formula, space group, case, lab value, method, result
LaMgNi2Ga2, P-3m1, at 3 GPa, -, r2SCAN, min. optical phonon freq. at Γ (imag. as negative) 99.39 cm-1
CaAu, Cmcm, -, -, HSE06, min. optical phonon freq. at Γ (imag. as negative) 59.99 cm-1
IrPt5, C2/m, -, -, PBEsol, min. optical phonon freq. at Γ (imag. as negative) 77.37 cm-1
ScPd2Zn2, P-3m1, -, -, PET-OMAD-S (machine-learned potential), min. optical phonon freq. at Γ (imag. as negative) 95.39 cm-1
BeCdSeTe, Pmm2, "+1.5% biaxial strain parallel to (100), zero out-of-plane strain", -, HISS, min. optical phonon freq. at Γ (imag. as negative) 72.42 cm-1
Ba3Sr, Cmmm, -, -, r2SCAN, min. optical phonon freq. at Γ (imag. as negative) 19.68 cm-1; dimensionless electron–phonon coupling λ_el-ph 0.228; electron mean free path at 300 K 11.86 nm
ordered AlP0.6Sb0.4, I-4m2, -, -, PET-OMat-S (machine-learned potential), min. optical phonon freq. at Γ (imag. as negative) 53.63 cm-1; direction-averaged lattice contribution to the thermal conductivity at 300 K 17.70 W m-1 K-1; κ_ph(300 K) perpendicular to the c axis 22.55 W m-1 K-1; Tr(κ_L)/3 at 300 K with zero isotopic mass variance 17.82 W m-1 K-1
ScRhIr2, P4/mmm, -, -, optB88-vdW, min. optical phonon freq. at Γ (imag. as negative) 116.5 cm-1
CdSbO2F, P21/m, "+1% biaxial strain parallel to (100), zero out-of-plane strain", -, HSE06+D3(BJ), min. optical phonon freq. at Γ (imag. as negative) -34.50 cm-1
CsRbLi3I5, Cm, -, -, PET-OMat-S+D3(BJ) (machine-learned potential), min. optical phonon freq. at Γ (imag. as negative) 28.38 cm-1
2H-MoTe2, P63/mmc, -1% uniaxial strain along [0001], "unstrained MoTe2 (P63/mmc): thermal conductivity 19 W/(m K) (single crystal, in the basal plane, 300 K, beam-offset TDTR), thermal conductivity 2.5 W/(m K) (single crystal, along c, 300 K, TDTR)", r²SCAN+rVV10, "min. optical phonon freq. at Γ (imag. as negative) 25.55 cm-1; direction-averaged lattice contribution to the thermal conductivity at 300 K 18.96 W m-1 K-1; κ_ph(300 K) perpendicular to the c axis 26.89 W m-1 K-1; κ_L,c(300 K) 3.112 W m-1 K-1; Tr(κ_L)/3 at 300 K with zero isotopic mass variance 20.36 W m-1 K-1"
PbGe2SeTe2, P3m1, -, -, rVV10, min. optical phonon freq. at Γ (imag. as negative) 41.19 cm-1
ZrTiPd, P4/nmm, (001) in-plane biaxial strain of -0.8%, -, MACE-MPA-0 (machine-learned potential), min. optical phonon freq. at Γ (imag. as negative) 69.91 cm-1
SrCoO6I, P312, -, -, BLYP, min. optical phonon freq. at Γ (imag. as negative) 118.8 cm-1
Ge2Y2S5, P-3m1, on the lattice of Ge2Bi2S5, -, r²SCAN+rVV10, min. optical phonon freq. at Γ (imag. as negative) -94.66 cm-1
Ga6BAs7, R3m, -, -, PET-MAD-S 1.6 (machine-learned potential), min. optical phonon freq. at Γ (imag. as negative) 36.80 cm-1